GaBrI2 (P-1, No. 2), at 4 GPa by PBEsol+D3(BJ) → calculated electronic band gap 1.48 eV
Zr4Co3NiSi4 (Pm), +1.5% shear strain between [010] and [001] by OFR2 → calculated electronic band gap 0.00 eV
C26H26S2 (P-1, No. 2) by rVV10 → calculated electronic band gap 2.27 eV
Ti2FeIrCo2Al2 (P-4m2, No. 115) by LDA → calculated electronic band gap 0.00 eV
sodium indium selenide NaInSe2 (I-42d, No. 122) by HSE06 → calculated electronic band gap 2.43 eV
potassium trisulfide (Cmc21, No. 36), +2.4% uniaxial strain along [100], other dimensions held by evGW0@r2SCAN → calculated electronic band gap 3.45 eV
NiCu5 (P-3m1) by TM → calculated electronic band gap 0.00 eV
CuO2F (C2221) by PBEsol+DMFT → calculated electronic band gap 0.00 eV
CsCl-type PdAl, -0.5% uniaxial strain along [111] by HISS → calculated electronic band gap 0.00 eV
Nb-Sn compound NbSn2 (P6422, No. 181) by PBEsol+DMFT → calculated electronic band gap 0.00 eV; vs measured: NbSn2 (Fddd): band gap = 0 eV (a metal, no gap)
TiSiO4 (F-43m) by DSH → calculated electronic band gap 9.18 eV
Pb3Zn4S3Te4 (R3m, No. 160) by HSE06 → calculated electronic band gap 0.00 eV
strontium oxide (Pm-3m, No. 221), at 15 GPa by rSCAN → calculated electronic band gap 3.29 eV; vs measured: SrO (Fm-3m) at ambient pressure: band gap = 5.77 eV
Mg3Hg4STe6 (R3m) by HSE06 → calculated electronic band gap 0.88 eV
gold vanadium sulfide AuVS2 (R-3m, No. 166), at 20 GPa by HSE06 → calculated electronic band gap 0.00 eV
Al2Ga3P4As (R3m, No. 160) by HSE06 → calculated electronic band gap 2.13 eV
ScNi3Ga2 (P63/mmc) by HISS+SOC → calculated electronic band gap 0.00 eV
potassium zinc cobalt hydride KZnCoH6 (P312, No. 149) by TASK → calculated electronic band gap 2.61 eV
Cr2Te2BrI (Pmm2, No. 25), spins ferromagnetic by HSE03 → calculated electronic band gap 0.00 eV
YZnGa (Imm2) by vdW-DF → calculated electronic band gap 0.00 eV
LaCuSO (R3m, No. 160) by SOGGA11-X → calculated electronic band gap 5.27 eV; vs measured: LaCuSO (P4/nmm): band gap = 3.1 eV (298 K)
divanadium phosphide (Pnma, No. 62) by HSE06 → calculated electronic band gap 0.00 eV
Au-In compound AuIn5 (Cmmm, No. 65) by optB88-vdW → calculated electronic band gap 0.00 eV
YRh2GaSi (P4/nmm) by r²SCAN → calculated electronic band gap 0.00 eV
strontium iron copper oxide Sr2FeCuO4 (C2/m, No. 12), at 4.5 GPa by r2SCAN+rVV10 (remark: doubtful: the k-points may have missed a band edge, or a crossing of bands) → calculated electronic band gap 0.98 eV
Hf-Ru-Al compound Hf2RuAl3 (P63/mmc, No. 194) by HSEsol → calculated electronic band gap 0.00 eV
B20 ruthenium monosilicide, +1.6% uniaxial strain along [110] by N12-SX → calculated electronic band gap 0.83 eV; vs measured: unstrained RuSi (P213): band gap = 0.31 eV (activated resistivity)
C (R-3m), +1% uniaxial strain along [0001], other dimensions held by HSE12s → calculated electronic band gap 0.00 eV; vs measured: unstrained C (diamond, Fd-3m): band gap = 5.48 eV (0 K)
tungsten arsenide WAs (P63/mmc, No. 194) by mBEEF → calculated electronic band gap 0.00 eV
Li4SiGeS6 (Cm, No. 8), -1.5% biaxial strain in the (001) plane by RS-DDH → calculated electronic band gap 2.87 eV
RuIrNi3Al5 (P4mm), +2% biaxial strain in the (001) plane by rMS-RPBEl → calculated electronic band gap 0.00 eV
VRe7 (P4/mmm) by OFR2 → calculated electronic band gap 0.00 eV